DFT results

According to HLE16, cubic CdF$_6$MgRb$_2$ (space group Fm$\bar{3}$m, No. 225) ((001) plane strained biaxially by +2%) has a calculated E$_g$^dir of 6.839 eV.
Measurements on Br3La (P63/m) find a band gap of 5.9 eV. According to HSE06+D3(BJ), orthorhombic Br$_3$La (space group Cmcm, No. 63) has a calculated E$_g$^dir of 4.069 eV.
At the HSE06@PBE level, rhombohedral B$_2$InO$_6$Tl (space group R$\bar{3}$, No. 148) (-3% biaxial strain parallel to (11$\bar{2}$0), zero out-of-plane strain) shows a calculated E$_g$^dir of 4.231 eV.
When HgS (P3121) is measured, the band gap is 2.1 eV (red form). According to rev-vdW-DF2, orthorhombic HgS (space group Pnma, No. 62) has a calculated E$_g$^dir of 1.708 eV.
At the PBEsol0 level, triclinic C$_4$H$_{12}$F$_4$O$_2$S$_2$Ge$_2$ (space group P$\bar{1}$, No. 2) (at 4.5 GPa) shows a calculated E$_g$^dir of 6.017 eV.
According to HSE06, hexagonal CuLa$_3$S$_7$Zr (space group P6$_3$, No. 173) has a calculated E$_g$^dir of 2.943 eV and a m$_h$* (harmonic average over directions) of 1.177 m0.
At the HSE06 level, monoclinic As$_2$CsO$_8$Ta (space group C2/m, No. 12) ((010) plane strained biaxially by -0.5%) shows a calculated E$_g$^dir of 5.037 eV, a ΔE vs. the undeformed cell of 0.265 meV atom⁻¹ and an avg. in-plane stress (+ = tension) of -0.194 GPa.
At the DD-r2SCANH level, cubic BaKP (space group F$\bar{4}$3m, No. 216) (+2.4% biaxial strain parallel to (110), zero out-of-plane strain) shows a calculated E$_g$^dir of 2.318 eV.
According to HSE06, monoclinic As$_3$Ga$_2$In$_3$P$_2$ (space group Cm, No. 8) has a calculated E$_g$^dir of 1.001 eV.
At the HSE06 level, monoclinic AsGa$_3$S$_2$Se (space group Cm, No. 8) shows a calculated E$_g$^dir of 0.812 eV.
At the HSE06 level, rhombohedral Cd$_2$STe (space group R3m, No. 160) shows a calculated E$_g$^dir of 0.844 eV.
Measurements on Sn2TiO4 (P42/mbc) find a band gap of 1.5 eV (powder, surface photovoltage spectroscopy). According to HSE06, Sn2TiO4 (space group P42/mbc) has a calculated E$_g$^dir of 2.096 eV.